First-principles data

Formula, Symmetry, System, Functional, Remark, Result, observed
calcium ferrite-type strontium indate, -, using the r²SCAN-relaxed structure, B3LYP, -, calculated bandgap 3.80 eV, band gap = 3.6 eV (tunnel structure)
YbCd6, "I23, No. 197", -, r2SCAN0, -, E_form -0.23 eV per atom, -
Zn2Mo3O8, P63mc, -, PBE0, -, calculated bandgap 3.76 eV, "band gap = 1.55 eV (single crystal, photoelectrochemical photocurrent spectrum)"
w-aluminum nitride, -, -, r2SCANh, -, static relative permittivity 8.0, static permittivity = 8.5 (2H)
dimorphite (tetraarsenic trisulfide), "Pnma, No. 62", -, r2SCAN0, -, mean atomic volume 29.5 Å3/atom, volume = 26.08 Å³/atom (diffraction)
M'-type yttrium tantalate, -, -, MS2, -, calculated bandgap 4.34 eV, "optical gap = 5.1 eV (at an unstated temperature, from absorption and luminescence, on a powder)"
Tl2SeO4, Pnma, -, rev-vdW-DF2, -, cell parameter a 7.976 Å; unit-cell edge length b 6.007 Å; c-axis length 11.030 Å, "a = 7.939, b = 6.084, c = 10.965 Å (diffraction, on the paper's own axes)"
AlB2-type magnesium diboride, -, -, RPBE, -, second-order elastic constant C33 256 GPa; second-order elastic constant C44 67.3 GPa; second-order elastic constant C66 176 GPa, -
Re4Si7, "Cm, No. 8", using the r²SCAN-relaxed structure, TASK, -, calculated min. direct gap 0.30 eV, "ReSi1.75 (alloy, triclinic, P1): smallest direct gap = 0.36 eV (298 K, optical measurements)"
chalcopyrite zinc tin arsenide, -, -, BLYP, -, compression modulus 44 GPa, -
Gd4GaSbS9, Aea2, -, BLYP, in its own antiferromagnetic order, total magnetic moment per atom 0.00 μB/atom, -
alpha-lithium iridate, -, -, "PET-OMat, harmonic, on a structure that the potential relaxed and DFT didn't", without LO-TO splitting, highest phonon wavenumber at q = 0 (without LO–TO splitting) 572 cm⁻¹, "highest zone-centre phonon = 640 cm⁻¹ (powder, micro-Raman)"